Computed values

compound & space group & case & method & result & observed \\
\hline
lanthanum cobalt nitride La$_{6}$Co$_{2}$N & C2/m, no. 12 & (110) slab, 11.2 Å thick film & HSE06 hybrid DFT & calculated band gap 0.00 eV & - \\
BaPdGa intermetallic & P6$_{3}$/mmc, no. 194 & - & PET-OMat-S (machine-learned potential) & bulk modulus 42 GPa & - \\
tetragonal LaVO4 & I41/amd & Pt substituting for V, 25% Pt & DSH & calculated widest gap near the Fermi level 3.122 eV; calculated gap between filled and empty levels 3.122 eV; net spin moment of the cell 1 μB; largest spin moment on one atom 0.431 μB & undoped LaVO4 (monoclinic monazite, P21/c): band gap = 3.5 eV (powder) \\
D019 WIr3 & P63/mmc & Y substituting for W, 1 in 6 & r2SCAN meta-GGA & density of states within about 0.4 eV of the Fermi level 0.455 states/eV per atom & - \\
lithium uranium oxide Li$_{6}$UO$_{6}$ & R$\bar{3}$m, no. 166 & (10$\bar{1}$1) slab, 10.3 Å thick film & HISS+SOC & electron affinity 1.31 eV & - \\
Ag$_{5}$Cu$_{2}$ intermetallic & C2/m, no. 12 & (100) slab, 14.2 Å thick film & N12 & work function 3.96 eV & - \\
half-Heusler ThRhSb(110) & - & 9.4 Å thick film & r2SCAN meta-GGA & surface energy 1.18 J/m² & - \\
SnGe$_{4}$S$_{2}$Te$_{3}$(11$\bar{2}$0) & R3m, no. 160 & 4.1 Å thick film & HSE06 hybrid DFT & ionization potential 5.22 eV & - \\
ZnGeO$_{3}$ & Pnma, no. 62 & Cu on the Zn site (Cu$_\text{Zn}$), on 1 of 8 sublattice sites & r2SCAN+rVV10 & substitution energy 2.29 eV & - \\
ScRhIn$_{5}$ intermetallic & P4/mmm, no. 123 & neutral vacant Rh site (Va$_\text{Rh}$), calculated in a cell of 28 atoms & rMS-RPBEl & density of states within about 0.4 eV of the Fermi level 0.387 states/eV per atom & - \\
barium scandium iridium oxide BaScIrO$_{6}$ & P312, no. 149 & - & DFT (PBEsol) & bulk modulus 84 GPa & - \\
LuScS$_{2}$Br$_{2}$ & Pmm2, no. 25 & 2D sheet, 2L & MS-B86bl & mean electron mass 1.19 electron masses & - \\
HfPd$_{3}$Ga$_{2}$ intermetallic & P$\bar{3}$m1, no. 164 & Li on the Pd site (Li$_\text{Pd}$) (next to 7 Ga, 1 Hf and 6 Pd), on 1 of 18 sublattice sites & HSEsol & density of states within about 0.4 eV of the Fermi level 0.343 states/eV per atom & - \\
nickel gallium arsenide Ni$_{7}$GaAs$_{2}$ & I4/mmm, no. 139 & (100) slab, 7.2 Å thick film & BEEF-vdW & calculated band gap 0.00 eV & - \\
lithium radium silver arsenide LiRaAgAs$_{2}$ & I$\bar{4}$m2, no. 119 & Sb on the As site (Sb$_\text{As}$), on 1 of 10 sublattice sites & PET-MAD-S 1.6 (machine-learned potential) & substitution energy 0.26 eV & - \\
LaNb$_{2}$Fe$_{9}$ intermetallic & C2/m, no. 12 & - & DFT (PBEsol) & lattice constant a 8.371 Å; lattice constant b 4.832 Å; lattice constant c 8.321 Å & - \\